When Zr2Ge3 in I-4m2 is calculated with DFT (r2SCAN), the magnetization M is 0.0 μB per atom.

We ran DFT (r2SCAN) on Mn2AlSn3Si3 in Cmcm and found that its ΔHf is -0.1 eV per atom.

We ran DFT (r2SCAN) on the (001) facet of Fe₄Co₄C in I4/mmm and found that its γ_surf is 2.3 J/m^2.

When Ag3PdGaO4 in P21/m is calculated with DFT (r2SCAN), the density ρ is 7.91 g cm⁻³, the E_compound − E_competing phases is 27 meV per atom, the E_coh is 3.79 eV per atom and the density of states at the Fermi energy is 0.13 per eV per atom.

We ran DFT (r2SCAN) on RuOs₂Ir in Amm2 and found that its atomic volume is 14 Å³/atom.

Experiment gives PbTiO3 (I4/m) a volume of 14.65 Å³/atom (293 K, diffraction). When pre-perovskite PbTiO3 in I4/m is calculated with DFT (r2SCAN), the atomic volume is 15 Å³/atom.

When ZrCoNi₂P in F4̄3m is calculated with r2SCAN+rVV10, the ΔHf is -0.6 eV per atom.

When the (310) surface of W2MnB2 in P4/mbm is calculated with DFT (r2SCAN), the work function is 4.5 eV.

When Nb₃CrFe₃Co₃Ge₂ in P3m1 is calculated with DFT (r2SCAN), the bulk modulus B0 is 141 GPa.

When Ca3MnN3 in P63/m is calculated with DFT (r2SCAN), the ΔHf is -1.0 eV per atom.

When Ba₃LaMo₃O₁₂ in R3c is calculated with r2SCAN+U, the density ρ is 4.46 g cm⁻³ and the E_compound − E_competing phases is 185 meV per atom.

We ran r2SCAN+rVV10 on Y2Ni2S5 in Immm and found that its atomic volume is 18 Å³/atom.

We ran r2SCAN+rVV10 on RhSe2 in Pnnm and found that its magnetization M is 0.0 μB per atom.

When ZnBe2Si3N6 in C222 is calculated with DFT (r2SCAN), the modulus of rigidity (G) is 162 GPa and the modulus of elasticity in tension is 393 GPa.

We ran hybrid DFT (HSE06) on (NO₂)₂Zr₄(NO₃)(PO₄)₂(OH)F₁₀ in P1 and found that its calculated min. direct gap is 4.18 eV and its bandgap calculated with spin–orbit coupling (SOC) is 4.17 eV.

We ran r2SCAN+rVV10 on CrGeV₂O₆ in R3 and found that its atomic volume is 10 Å³/atom.

We ran r2SCAN+U on TiV₂O₆ in P4₂/mnm and found that its modulus of rigidity (G) is 125 GPa and its modulus of elasticity in tension is 322 GPa.

We ran PBEsol+DMFT at 600 K with a fixed double counting on Na₂LiMnAs₂ in Ibam and found that its magnetic-ion PDOS normalized to the total DOS at the poorer DMFT gap edge (0 when the gap is absent or determined by a wide band) is 0.00 %.

When Ca2Al2SiO6(OH)2 in I-42m is calculated with hybrid DFT (HSE06), the calculated energy gap is 6.5 eV.

When ScIn₃S₆ in I4₁/amd is calculated with r2SCAN+rVV10, the magnetization M is 0.0 μB per atom.

When MnGeO₄ in I4₁md is calculated with r2SCAN+U, the magnetization M is 0.0 μB per atom.

When La2Pd2S5 in Cmcm is calculated with r2SCAN+rVV10, the atomic volume is 22 Å³/atom.

We ran r2SCAN+rVV10 on LiTl₂CuSiTe₄ in Ima2 and found that its ΔHf is -0.4 eV per atom.

When ZnV₂O₆ in P3̄ is calculated with r2SCAN+U, the ΔHf is -2.2 eV per atom.